* LaLuAl2O6 (space group R32), +2.4% biaxial strain in the (0001) plane, other dimensions held: rSCAN effective mass of electrons 1.79 m0
* zincblende AlAs: GGA-PBE effective mass of electrons 0.32 m0 [measured: electron mass 0.34 m_e (300 K, density-of-states, per valley)]
* Cu7Mo6 (space group #166): GGA-PBEsol average volume per atom 13 Å^3/atom
* Hf3BC2 (space group I4/mmm), at 8 GPa: GGA-PBEsol calculated band gap E_g 0.0 eV
* Cd3Pd (space group #221), -1.5% uniaxial strain along [001]: vdW-DF2 wavenumber of the lowest-lying optical phonon at the Brillouin zone centre (negative if imaginary) 57.00 cm⁻¹
* GaInN3Sc (space group #8), +1.6% biaxial strain in the (100) plane, other dimensions held: GGA-PBEsol calculated band gap E_g 1.3 eV
* NbO3Rb (space group #38), on the lattice of KNbO3: HSE06@PBE calculated band gap E_g 3.8 eV
* ScAlO3 (space group R32): GGA-PBEsol average volume per atom 10 Å^3/atom [measured: ScAlO3 (Pnma): volume 9.30 Å³/atom (283 K, diffraction)]
* IPTa (space group #187), P-6m2 order with 35% unlike pairs: r2SCAN+D3(BJ) ΔH_f -0.3 eV per atom
* Ti6Ni16Ge7 (space group Fm-3m), +1.2% biaxial strain in the (110) plane: GGA-PBEsol N(E) within ~0.4 eV of E_F 0.718 states/eV per atom, ΔE vs. the undeformed cell 3.623 meV/atom, average in-plane stress (σ_xx + σ_yy)/2 (tensile > 0) 3.803 GPa
* Cr4HgO7 (space group #15): PBE+U maximum site-projected spin moment 3.000 μ_B
* Co5Cu (space group P-6m2), +3% biaxial strain in the (0001) plane: GGA-PBE average volume per atom 11 Å^3/atom